Within HSE06, a S substitutional on O (site 2 of 4) in Ba4Ti3O10 in Fmm2, orthorhombic (1 of 20 replaced) is found to have a calculated max. energy gap near EF of 3.266 eV and a calculated gap between the highest occupied and lowest unoccupied levels of 3.266 eV.
Within GW (G₀W₀@HSE06), 2H-ZnS is found to have a calculated max. energy gap near EF of 3.816 eV and a calculated gap between the highest occupied and lowest unoccupied levels of 3.816 eV. When ZnS (P63mc) is measured, the band gap is 3.91 eV (2H, 2 K, gap at Gamma).
A neutral F interstitial defect in Cd6SSe3Te2 in Cm, monoclinic (calculated in a cell of 24 atoms) was studied in optPBE-vdW, where its calculated max. energy gap near EF equals 0.690 eV and its calculated gap between the highest occupied and lowest unoccupied levels equals 0.000 eV.
NaScAs2O7 in C2 was studied in TPSS, where its calculated max. energy gap near EF equals 4.212 eV and its calculated gap between the highest occupied and lowest unoccupied levels equals 4.212 eV.
A Sb substitutional on P in LaPS in Pnma, orthorhombic (1 of 8 replaced) was studied in HSE06, where its calculated max. energy gap near EF equals 0.670 eV and its calculated gap between the highest occupied and lowest unoccupied levels equals 0.670 eV.
A Fe substitutional on Ga (site 1 of 6) in InGa6P3As4 in R3m, rhombohedral (1 of 18 replaced) was studied in HSE06 (remark: doubtful), where its calculated max. energy gap near EF equals 0.870 eV.
Within DD-RSH-CAM, a Ge substitutional on Si in langasite-type Ba3Ga3Si2NbO14 (1 of 4 replaced) is found to have a calculated max. energy gap near EF of 7.130 eV and a calculated gap between the highest occupied and lowest unoccupied levels of 7.130 eV.
Within DD-RSH-CAM, alpha-V2O5 in Pmmn, orthorhombic is found to have a calculated max. energy gap near EF of 4.723 eV and a calculated gap between the highest occupied and lowest unoccupied levels of 4.723 eV. Experiment gives it an optical gap of 2.47 eV (orthorhombic alpha-V2O5, powder, UV-Vis absorption).
BaSr7Ti8O24 in Pm-3m, cubic was studied in r2SCAN, where its calculated max. energy gap near EF equals 2.249 eV and its calculated gap between the highest occupied and lowest unoccupied levels equals 2.249 eV.
InGa6N7 in R3, rhombohedral was studied in HSE06, where its calculated max. energy gap near EF equals 2.519 eV and its calculated gap between the highest occupied and lowest unoccupied levels equals 2.519 eV.
A Ge substitutional on Sn in Sr4SnO6 in R-3c, rhombohedral (1 of 4 replaced) was studied in PBE0, where its calculated max. energy gap near EF equals 5.337 eV and its calculated gap between the highest occupied and lowest unoccupied levels equals 5.337 eV.
A Se substitutional on S in BeCd3S4 in P-43m, cubic (1 of 16 replaced) was studied in HSE06, where its calculated max. energy gap near EF equals 2.604 eV and its calculated gap between the highest occupied and lowest unoccupied levels equals 2.604 eV.
Within LDA, Na substituting for As in β-As2Te3 in R-3m (1 in 14) is found to have a calculated max. energy gap near EF of 0.456 eV and a calculated gap between the highest occupied and lowest unoccupied levels of 0.020 eV. Measurements on undoped As2Te3 (amorphous) find an optical gap of 0.82 eV (298 K, Tauc extrapolation, quadratic law, optical absorption).
AuCuF6 in R-3, rhombohedral was studied in r2SCAN0, where its calculated max. energy gap near EF equals 0.950 eV and its calculated gap between the highest occupied and lowest unoccupied levels equals 0.950 eV.
Y3Sc2AlN6 in Cm, monoclinic was studied in HSEsol, where its calculated max. energy gap near EF equals 1.172 eV and its calculated gap between the highest occupied and lowest unoccupied levels equals 1.172 eV.
AgS2 in Cc, monoclinic was studied in HSE06, where its calculated max. energy gap near EF equals 2.653 eV and its calculated gap between the highest occupied and lowest unoccupied levels equals 2.653 eV.
Within LDA, SrIr2P2 in P3_2, trigonal is found to have a calculated max. energy gap near EF of 0.329 eV and a calculated gap between the highest occupied and lowest unoccupied levels of 0.329 eV.
Pm2O3 in P-3m1 was studied in mBEEF (remark: 4f levels left out), where its calculated max. energy gap near EF equals 4.495 eV and its calculated gap between the highest occupied and lowest unoccupied levels equals 4.495 eV.
Within HSE06, an O substitutional on S (2-fold site) in PdGeS2Se in C2/m, monoclinic (1 of 12 replaced) is found to have a calculated max. energy gap near EF of 2.084 eV and a calculated gap between the highest occupied and lowest unoccupied levels of 2.084 eV.
Within r2SCAN+D3(BJ)-ATM, a Sn substitutional on S (site 1 of 2) in Sc2S3 in Fddd, orthorhombic (1 of 24 replaced) is found to have a calculated max. energy gap near EF of 0.702 eV and a calculated gap between the highest occupied and lowest unoccupied levels of 0.032 eV. In experiments on undoped Sc2S3 (Fddd), the band gap is 2.78 eV.
Within HSE06, a Cs substitutional on K in cubic K2MnF6 (1 of 8 replaced) is found to have a calculated max. energy gap near EF of 5.802 eV, a calculated gap between the highest occupied and lowest unoccupied levels of 5.802 eV, a net μ_spin per cell of 12 Bohr magnetons and a largest on-site spin moment of 2.655 Bohr magnetons.
Ge substituting for Te in stannite Cu2CdSiTe4 in I-42m (12.5% Ge) was studied in HSE06, where its calculated max. energy gap near EF equals 0.406 eV and its calculated gap between the highest occupied and lowest unoccupied levels equals 0.000 eV.
Within HSE06, Sr4RuGaO8 in Cmmm, orthorhombic (remark: not the ground state; doubtful) is found to have a calculated max. energy gap near EF of 2.251 eV.
A Na substitutional on Li in RbLiCdS2 in I-4m2, tetragonal (1 of 5 replaced) was studied in HSE12, where its calculated max. energy gap near EF equals 3.265 eV and its calculated gap between the highest occupied and lowest unoccupied levels equals 3.265 eV.
Within M08-HX, neutral Al on the In site (site 3 of 4) in In2AlP2As in P3m1, trigonal (calculated in a cell of 48 atoms) is found to have a calculated max. energy gap near EF of 3.642 eV and a calculated gap between the highest occupied and lowest unoccupied levels of 3.642 eV.
Within PBEsol0+SOC, neutral Se on the S site (next to 4 Pb and 2 Sn) in Pb6SnS3Se4 in P1, triclinic (calculated in a cell of 28 atoms) (remark: doubtful: the k-mesh, or the interpolation on it, may be too coarse) is found to have a calculated max. energy gap near EF of 0.266 eV and a calculated gap between the highest occupied and lowest unoccupied levels of 0.266 eV.
An In substitutional on Si in SiP2O7 in P2_1/c, monoclinic (1 of 4 replaced) was studied in r2SCAN+D3(BJ), where its calculated max. energy gap near EF equals 5.791 eV and its calculated gap between the highest occupied and lowest unoccupied levels equals 0.000 eV.
Within HSE06, a neutral Ca vacancy in CaMg2MnSe4 in Fmmm (32-atom cell) is found to have a calculated max. energy gap near EF of 0.817 eV, a calculated gap between the highest occupied and lowest unoccupied levels of 0.809 eV, a net μ_spin per cell of 0.000 Bohr magnetons and a largest on-site spin moment of 4.468 Bohr magnetons.
Within PBEsol, Sb substituting for Sn (site 1 of 2) in Sn3SiO8 in Immm (1 in 9) is found to have a calculated max. energy gap near EF of 0.941 eV and a calculated gap between the highest occupied and lowest unoccupied levels of 0.000 eV.
Within revTPSS, SrMg2N2 in P4mm, tetragonal is found to have a calculated max. energy gap near EF of 1.187 eV and a calculated gap between the highest occupied and lowest unoccupied levels of 1.187 eV.
Within HSE06, ordered CdS0.5Se0.5 in P-4m2, tetragonal is found to have a calculated max. energy gap near EF of 1.718 eV and a calculated gap between the highest occupied and lowest unoccupied levels of 1.718 eV.
Within HSE06, a Br substitutional on I in ThPbI6 in P-31c, trigonal (1 of 24 replaced) is found to have a calculated max. energy gap near EF of 3.070 eV and a calculated gap between the highest occupied and lowest unoccupied levels of 3.070 eV.